DFT results

crystal & space group & case & theory & remark & result & observed \\
\hline
tetragonal Ag$_2$MgGeS$_4$ & No. 82 & - & PBEsol & - & cell volume per atom 21.8 Å³ per atom & - \\
hexagonal Zn$_2$InAlO$_5$ & No. 194 & (0001) in-plane biaxial strain of +2% & PBEsol & - & static dielectric constant ε$_0$ 10.6 & - \\
MgCd4S4Se & R3m & - & PET-OMat-S (machine-learned potential) & - & frequency of the lowest Γ-point optical mode (negative values denote imaginary frequencies) 29.38 1/cm & - \\
As3Sb & Pm & - & PBEsol & - & frequency of the lowest Γ-point optical mode (negative values denote imaginary frequencies) 62.73 1/cm & - \\
K3SbS4 & Cmc21 & -1% biaxial strain in the (001) plane & MACE-MPA-0 (machine-learned potential) & - & energy relative to the unstrained structure 0.596 meV atom⁻¹; average in-plane stress (tensile positive) -0.311 GPa & - \\
trigonal La$_2$YLuO$_6$ & No. 156 & - & PBEsol & - & cell volume per atom 14.3 Å³ per atom & - \\
SiGe11 & P3m1 & - & GFN1-xTB (tight binding) & - & cell volume per atom 24.1 Å³ per atom & - \\
CdMg3F8 & C2/m & - & PBEsol & - & ΔH$_f$ -3.20 eV per atom & - \\
antiperovskite Co$_3$SnC & - & (001) in-plane biaxial strain of -2.4% & WC & - & cell volume per atom 10.8 Å³ per atom & - \\
trigonal CdMgSSe & No. 156 & - & WC & - & cell volume per atom 25.4 Å³ per atom & - \\
hexagonal La2O3 & P-3m1 & -2% uniaxial strain along [0001] & SevenNet-l3i5+D3(BJ) (machine-learned potential) & - & energy relative to the unstrained structure 1.779 meV atom⁻¹; uniaxial tensile stress (negative in compression) -1.750 GPa & - \\
γ-gallium monoselenide & No. 160 & +2.4% biaxial (0001) strain at constant perpendicular cell length & LDA & - & energy relative to the unstrained structure 9.687 meV atom⁻¹; average in-plane stress (tensile positive) 2.821 GPa & - \\
Rb2TaNbO6 & Pm & - & PBEsol & - & ΔH$_f$ -2.63 eV per atom & - \\
trigonal diindium trioxide & No. 164 & - & SevenNet-0 (machine-learned potential) & - & ΔH$_f$ -1.47 eV per atom & In2O3 (cubic, Ia-3): formation enthalpy -925.79 kJ/mol (298.15 K) \\
rhombohedral B$_5$P$_3$AsSb & No. 160 & - & GFN1-xTB (tight binding) & - & frequency of the lowest Γ-point optical mode (negative values denote imaginary frequencies) 81.32 1/cm & - \\
HfTi7Si8 & Pmmm & - & PBE & - & density of electronic states g(E) within roughly 0.4 eV on either side of the Fermi level 0.578 states/eV per atom & - \\
MgZnO2 & P3m1 & -1.5% uniaxial strain along [1-100], other dimensions held & GW (G0W0 from LDA) & - & computed minimum direct energy gap 3.674 eV & MgZnO2 (alloy, P63mc): band gap 4.5 eV (film) \\
hexagonal WMoS$_4$ & No. 187 & +2.4% biaxial (0001) strain at constant perpendicular cell length & LDA (VWN) & - & hole conductivity effective mass (directional harmonic mean) 0.606 mₑ & - \\
rhombohedral elemental antimony & No. 166 & - & MS2 & - & cell volume per atom 29.3 Å³ per atom & volume 29.96 Å³/atom (4 K, diffraction) \\
cubic perovskite potassium zinc trifluoride & No. 221 & - & GW (G0W0 from PBE) & doubtful: the step to a band edge, which was taken from another method's bands, may not hold here & computed electronic band gap 7.04 eV & - \\
tetragonal hafnium zirconate & No. 88 & under uniaxial strain of -0.8% in the [001] direction & PBE & - & cell volume per atom 11.4 Å³ per atom & - \\
YInGaAs3 & C2/m & - & PBEsol & - & ⟨d⟩ from the As site to its 6 NNs 2.810 Å & - \\
tetragonal CoMoSi$_2$ & No. 123 & - & PBE & - & computed electronic band gap 0.00 eV & - \\
epsilon-Fe2N-type tungsten hemicarbide & - & (0001) in-plane biaxial strain of -1.5% & rSCAN & - & cell volume per atom 12.2 Å³ per atom & - \\